Simulation summary

In2GaAlSe6, sheet, +6% biaxial strain in its plane; GGA-PBEsol; electron effective mass 0.35 electron masses
FePtNi2 (space group P-3m1, #164); GGA-PBE; volume 12.6 Å³ per atom
Mg3ZnS4 (space group Pm-3m, #221), ε_biax = -2.25% in the (001) plane; GGA-PBEsol (remark: without LO-TO splitting); highest zone-center phonon 362 cm⁻¹
wurtzite ZnS (space group P63mc), started as wurtzite; PW91; computed band gap 2.26 eV; vs experiment: band gap = 3.91 eV (2H, 2 K, gap at Gamma)
KBiTi2O6 (space group Fm-3m, #225), with the lattice vectors of KBiZr2O6; r²SCAN; computed smallest direct gap 1.444 eV; vs experiment: unstrained K0.5Bi0.5TiO3 (alloy, P4mm): optical gap = 3.01 eV (ceramic, direct, UV-visible)
Al2BiBr (space group Cm, #8); HSE06@PBE (remark: doubtful: the step to a band edge, which was taken from another method's bands, may not hold here); computed band gap 0.51 eV
Si2GeSn (space group P3m1, #156), ε_[11-20] = -0.8%, uniaxial; GGA-PBEsol; mean transverse strain 0.177 %
MgCdS2 (space group P3m1, #156), with the lattice vectors of MgCdSe2; HSE06@PBE; computed band gap 2.37 eV
ZnMn2Te3 (space group P-3m1, #164); RPBE; density of states within about 0.4 eV of the Fermi level 0.237 states/eV per atom; largest spin moment on one atom 4.090 μB
Mg3GdP2As (space group P6_3/mmc, #194); PBE+U; formation energy -0.85 eV per atom
Mg3ZnO4 (space group Pm-3m, #221), ε_biax = +1.6% in the (001) plane; GGA-PBEsol; mean electronic relative permittivity 3.874
Ta5HfC3Si3 (space group Cm, #8); GGA-PBEsol; formation energy -0.49 eV per atom
MgZn2S2Se (space group P3m1, #156); HSEsol; computed smallest direct gap 2.670 eV
FeCoPdNi (space group Pmmm, #47), ε_biax = +3% in the (100) plane; r²SCAN; density of states within about 0.2 eV of the Fermi level 0.470 states/eV per atom; mean Fermi velocity 4.959 10⁵ m/s; spin polarisation near the Fermi level -43.92 %; largest spin moment on one atom 3.129 μB
Cu3Ni (space group I4/mmm, #139), ε_[100] = +1%, uniaxial; WC (remark: doubtful: the average over energy may be far from the value at the Fermi level itself, and can even change the other way); density of states within about 0.2 eV of the Fermi level 0.464 states/eV per atom
VPtTe4 (space group P2/m, #10); PBE+D3(BJ); volume 24.7 Å³ per atom
BaPbTi2O6 (space group Pmm2), +1% uniaxial strain along [001]; GGA-PBEsol; volume 12.7 Å³ per atom
Ca2TiSiO6 (space group P4/mmm), +1% uniaxial strain along [110]; GGA-PBEsol; mean transverse strain -0.220 %
BeFeCo2 (space group P4/mmm); PET-OMat-S (machine-learned potential); bulk modulus 169 GPa
2H-SiC (space group P6_3mc, #186), ε_biax = +0.75% in the (0001) plane; r²SCAN; hole mass (harmonic mean over directions) 0.582 m_e; energy relative to the unstrained cell 2.254 meV/atom; mean in-plane stress, positive in tension 4.589 GPa; vs experiment: SiC (6H, P63mc): hole mass = 1 m_e (p-type, Hall measurements)
IrRh (space group Pmm2, #25); TPSS (remark: doubtful: it includes the strain energy of another functional's geometry); energy relative to the Pmmm order -9.128 meV/atom
hcp Cu (space group P6_3/mmc, #194), ε_biax = +1.6% in the (0001) plane; GGA-PBE; volume 12.3 Å³ per atom; vs experiment: unstrained Cu (Fm-3m): volume = 11.79 Å³/atom (293 K, diffraction)
Ga3ScAl2N6 (space group P31m, #157), +1% biaxial strain parallel to (0001), zero out-of-plane strain; GGA-PBEsol; electron effective mass 0.23 electron masses
gamma-TaNO, ε_[010] = +1.5%, uniaxial; GGA-PBEsol; longest distance from N to its first shell of neighbours 2.189 Å; mean transverse strain -0.434 %